First-principles data

HSE predicts that I2 Pb1 (Pnma) has a calculated VBM–CBM gap of 3.0 eV. Experimentally, I2 Pb1 (P-3m1) has a band gap of 2.5 eV.
LDA gives Cl1 Cs1 H1 O1 Rb1 (P1) a relative permittivity εr (electronic contribution, averaged over directions) of 2.570 and a static refractive index n(0) averaged over directions of 1.603.
GGA-PBEsol gives Bi2 Co2 Ti1 V1 (P-4m2) (on the lattice of TiVCo2Sb2) (remark: without LO-TO splitting) a highest Γ-point phonon frequency of 277 1/cm.
LDA gives As1 Mo1 N1 (Cmc2_1) a density of electronic states g(E) within roughly 0.2 eV on either side of the Fermi level of 0.350 states/eV per atom.
GGA-PBEsol gives Ag2 Br1 F4 Na3 (Cm) a calculated VBM–CBM gap of 1.5 eV.
HSE gives Hf3 N1 Zr1 (Pm-3m) a cell volume per atom of 18 Å3/atom.
rVV10 gives HfPtS4 (P-3m1) (+1% biaxial strain in the (0001) plane) (remark: without LO-TO splitting) a highest Γ-point phonon frequency of 318 1/cm.
PET-OMAD-S+D3(BJ) (machine-learned potential) gives In2AlP2As (I-4m2) (-1.6% biaxial strain in the (001) plane) a minimum optical phonon frequency ω_min at the Γ point (imaginary modes negative) of 48.16 1/cm, a mean κ_lat (T = 300 K) of 15.15 W/mK, a lattice contribution to the thermal conductivity normal to the c axis at 300 K of 17.34 W/mK and an isotropic average of the lattice thermal conductivity tensor at 300 K in the absence of isotopic disorder of 15.18 W/mK.
GGA-PBEsol predicts that Ba1 F1 Ge1 (R-3m) has a density of electronic states g(E) within roughly 0.2 eV on either side of the Fermi level of 0.104 states/eV per atom, a VRH shear modulus G of 29.24 GPa, a Young's modulus E in the Hill approximation of 74.25 GPa, an elastic stiffness constant C11 of 93.15 GPa, an elastic stiffness constant C12 of 38.53 GPa and an elastic stiffness constant C13 of 32.28 GPa.
GGA-PBEsol gives Cd2 Cl7 K3 (I4/mmm) a formation enthalpy of -1.6 eV/atom.
RPA@r2SCAN predicts that CO2 (Cc) has a formation enthalpy of -0.8 eV/atom.
LDA gives Cd5 Hg1 Se4 Te2 (P3m1) (remark: without LO-TO splitting) a highest Γ-point phonon frequency of 200 1/cm.
optPBE-vdW gives Pb2 S1 Se3 Zn2 (Pm) a calculated VBM–CBM gap of 0.3 eV.
GGA-PBEsol predicts that Al1 Cr2 Fe1 (Pmmm) (remark: doubtful) has a minimum optical phonon frequency ω_min at the Γ point (imaginary modes negative) of 132.4 1/cm.
MS1 gives Ag1 Lu2 Pd1 (P4/mmm) a density of electronic states g(E) within roughly 0.2 eV on either side of the Fermi level of 0.612 states/eV per atom.
GGA-PBEsol predicts that ZrTe (P-6m2) has a density of electronic states g(E) within roughly 0.2 eV on either side of the Fermi level of 0.142 states/eV per atom, a VRH shear modulus G of 62.80 GPa, a Young's modulus E in the Hill approximation of 157.2 GPa, an elastic stiffness constant C11 of 144.4 GPa, an elastic stiffness constant C12 of 63.03 GPa and an elastic stiffness constant C13 of 89.39 GPa.
GGA-PBEsol gives MgPb4Se2S3 (Imm2) a cell volume per atom of 25 Å3/atom.
r2SCAN+D3(BJ) gives 1T-SnSe2 (at 4 GPa) (remark: without LO-TO splitting) a highest Γ-point phonon frequency of 257 1/cm.
r2SCAN+D3(BJ)-ATM predicts that delafossite ScCuO2 (R-3m) (-0.8% uniaxial strain along [1-100]) has a cell volume per atom of 13 Å3/atom. When unstrained ScCuO2 (R-3m) is measured, the volume is 12.75 Å³/atom (diffraction).
HSE gives ZrCuSiAs-type LaZnAsO (P4/nmm) a calculated minimum vertical band gap of 1.348 eV. In the lab, it shows an optical gap of 1.5 eV (direct allowed; weak absorption tail below 3 eV, assigned with bulk data and calculations, optical absorption).
GGA-PBEsol predicts that Cu1 Mn1 Pt8 (P4/m) (remark: not the ground state) has a density of electronic states g(E) within roughly 0.4 eV on either side of the Fermi level of 1.095 states/eV per atom, a spin polarization around the Fermi energy of 7.66 %, a VRH shear modulus G of 76.09 GPa, a Young's modulus E in the Hill approximation of 207.5 GPa, a frequency of the highest optical mode at Γ in the computed cell of 206.2 1/cm and a largest local spin magnetic moment μ_spin of 3.666 μ_B.
TASK predicts that Br4 Cl2 In1 Li1 Na2 (P1) has an orientationally averaged effective hole mass (harmonic average) of 3.777 m0.
HSE predicts that VPt (P4/mmm) (+1.5% biaxial strain in the (100) plane) has a minimum optical phonon frequency ω_min at the Γ point (imaginary modes negative) of 160.3 1/cm.
HSE03+SOC gives Al1 Nb1 Ni1 Ru1 (I-4m2) (at 8 GPa) a cell volume per atom of 13 Å3/atom.
LAK gives Ga2PN (P4/mmm) a density of electronic states g(E) within roughly 0.2 eV on either side of the Fermi level of 0.399 states/eV per atom and a ⟨vF⟩ of 5.005 10⁵ m/s.
r²SCAN gives Be4SeTe3 (P-4m2) (at 4 GPa) a calculated VBM–CBM gap of 2.2 eV.
revTPSS predicts that Al2 As1 Bi1 (C222) has a cell volume per atom of 27 Å3/atom.
PET-OMAD-S (machine-learned potential) predicts that As3 Hf3 N1 P2 Zr3 (Cm) has a speed of sound (shear waves, polycrystal) of 3.108 km s⁻¹ and a θD from elastic constants of 395.2 K.
r2SCAN+D3(BJ)-ATM predicts that Au3 Ta4 Zn1 Zr4 (I4mm) has a density of electronic states g(E) within roughly 0.4 eV on either side of the Fermi level of 0.791 states/eV per atom.
GGA-PBEsol gives Hg1 Mg1 Te2 (P-4m2) a cell volume per atom of 34 Å3/atom.
GGA-PBEsol predicts that Al1 Ga2 N4 Sc1 (P-42m) (-2.4% biaxial strain in the (100) plane) has a strain energy of 9.435 meV atom⁻¹ and an average in-plane stress (tensile positive) of -5.271 GPa.
r²SCAN gives BaSrHgAs2 (Cmc21) an orientationally averaged effective hole mass (harmonic average) of 0.214 m0.